Computed values

[r2SCAN+D3(BJ)] C₁₀H₆As₄O₄ (space group Fmmm, orthorhombic) (remark: doubtful): lattice constant a = 6.519 Å
[DFT-PBEsol] Nb₃Au₂ intermetallic (space group I4/mmm, tetragonal), +1% biaxial strain in (001), no Poisson relaxation: density of states within about 0.2 eV of the Fermi level = 0.680 states/eV per atom, energy relative to the unstrained cell = 4.381 meV/atom, mean in-plane stress, positive in tension = 4.146 GPa
[DFT-PBEsol] strontium zirconium palladium oxide Sr₂ZrPdO₆ (space group Fm3̄m, cubic): static dielectric constant = 31.5
[rev-vdW-DF2] tantalum tin sulfide TaSnS₄ (space group P6̄m2, hexagonal) (remark: without LO-TO splitting): highest zone-center phonon = 381 cm⁻¹
[WC] Fe4Ir (space group I4/m): magnetic moment = 2.03 μB per atom
[BEEF-vdW] TaHf5O12 (space group C2/m): calculated band gap = 0.00 eV
[rSCAN] yttrium thallium carbide Y₃TlC (space group Pm3̄m, cubic), lattice parameters set to Sc₃TlC values: density of states within about 0.2 eV of the Fermi level = 0.162 states/eV per atom
[WC] Rh₅Fe intermetallic (space group P4/mmm, tetragonal), pressurized to 15 GPa (remark: not the ground state): magnetic moment = 0.32 μB per atom
[MACE-MPA-0 (machine-learned potential)] iridium lithium zinc germanide Ir₈Li₃ZnGe₄ (space group I4/mmm, tetragonal): bulk modulus = 185 GPa
[optB88-vdW] CsRbBrI (space group P4/mmm, tetragonal), uniaxial strain ε = -2% along [100]: lowest optical phonon at the zone centre (negative if imaginary) = 27.11 cm⁻¹
[DFT-PBEsol] La₂RhIn₈ intermetallic (space group P4/mmm, tetragonal): formation energy = -0.51 eV per atom
[DFT-r2SCAN] cobalt nickel sulfide Co₅NiS₈ (space group F4̄3m, cubic): volume = 14.3 Å³ per atom
[HSE12s+SOC] LaAuZn (space group Pnma), on the lattice of CaAuZn: calculated band gap = 0.00 eV
[PBEsol+DMFT] RuCrIr6 (space group P4/mmm) (remark: not the ground state): largest lasting moment of a d shell in the paramagnet = 0.945 μB, largest instantaneous moment of a d shell = 2.236 μB, mass enhancement of the quasiparticles = 1.327
[r2SCAN+D3(BJ)] C₈H₂₀Cl₄Se₂Sn (space group P2₁/c, monoclinic), pressurized to 0.5 GPa: lattice constant a = 6.942 Å, lattice constant b = 11.31 Å, lattice constant c = 10.08 Å, density = 2.261 g/cm³, mean distance to the nearest neighbour = 1.333 Å, shortest distance from Se to its first shell of neighbours = 1.963 Å; vs expt.: C8H20Cl4Se2Sn (P21/c): a = 7.124, b = 11.536, c = 10.243 Å (single crystal, 120 K, single-crystal X-ray diffraction, on the paper's own axes)
[DFT-PBEsol] Mg₂Cd₂S₃Se (space group R3m, rhombohedral): elastic constant C13 = 39.93 GPa, elastic constant C33 = 90.41 GPa, elastic constant C44 = 14.87 GPa, median energy of the optical transitions = 5.893 eV, Poisson's ratio (Hill average) = 0.364, longitudinal speed of sound in a polycrystal = 4.587 km/s
[DFT-HSE06] Nb2Co2GaBi (space group I-42d): elastic Debye temperature = 390.2 K
[DFT-r2SCAN] BaHfSb2O8 (space group C2/m), on the lattice of BaHfAs2O8: electron effective mass = 0.49 electron masses
[DFT-HSE06] TiW₄ intermetallic (space group I4/m, tetragonal): density of states within about 0.2 eV of the Fermi level = 0.486 states/eV per atom
[DFT-HSE06] LiCoC₄O₄ (space group I4̄m2, tetragonal): volume = 13.8 Å³ per atom
[vdW-DF-cx] C₃H₃IO₂ (space group Cmce, orthorhombic), pressurized to 1 GPa: hole mass (harmonic mean over directions) = 2.496 m_e
[DFT-HSE06] K₄BeAsP (space group R3m, rhombohedral): calculated band gap = 1.65 eV
[DFT-PBEsol] lead niobium oxide Pb₃Nb₂O₈ (space group R3̄m, rhombohedral): electron effective mass = 1.43 electron masses
[DFT-HSE06] ordered Sc₀.₅In₀.₅N (space group P3m1, trigonal): calculated band gap = 1.79 eV
[PBEsol+DMFT] titanium oxide TiO (space group P6̄2m, hexagonal): largest lasting moment of a d shell in the paramagnet = 0.040 μB, largest instantaneous moment of a d shell = 1.475 μB, mass enhancement of the quasiparticles = 1.215
[PBEsol+DMFT] TiSn4C5 (space group P3m1): largest lasting moment of a d shell in the paramagnet = 0.038 μB, largest instantaneous moment of a d shell = 1.446 μB
[optPBE-vdW] cobalt nickel germanide CoNi₂Ge₄ (space group C2/m, monoclinic): density of states within about 0.2 eV of the Fermi level = 0.381 states/eV per atom
[PBEsol+DMFT] chromium titanium vanadium nitride Cr₂TiVN₄ (space group Cm, monoclinic), lattice parameters set to Cr₂TiNbN₄ values: calculated band gap = 0.00 eV
[PBEsol+SOC] Mo₂Ta₂S₅Te₃ (space group P3m1, trigonal): calculated band gap = 0.00 eV
[DFT-r2SCAN] Zr₄NbCN₄ (space group R3m, rhombohedral), +3.6% biaxial strain in (0001), no Poisson relaxation: energy relative to the unstrained cell = 55.77 meV/atom, mean in-plane stress, positive in tension = 19.27 GPa
[DFT-r2SCAN] Sr2GaP2O8F2 (space group P21/c), -0.75% biaxial strain in the (001) plane: longest distance from Ga to its first shell of neighbours = 1.967 Å, strain normal to the (001) plane = 0.655 %
[DFT-HSE06] hexagonal SrNiO3 (space group P63/mmc): volume = 11.9 Å³ per atom